Simulation summary

As measured, Tl2PtCl6 (Fm-3m) has a volume of 25.79 Å³/atom (diffraction). Tl2PtCl6 [Fm-3m] was studied in r2SCAN, where its cell volume per atom equals 26.5 Å3/atom.

Within r²SCAN+SOC, Be3HgMgZnTe6 [Cm] is found to have a calculated bandgap energy of 0.96 eV.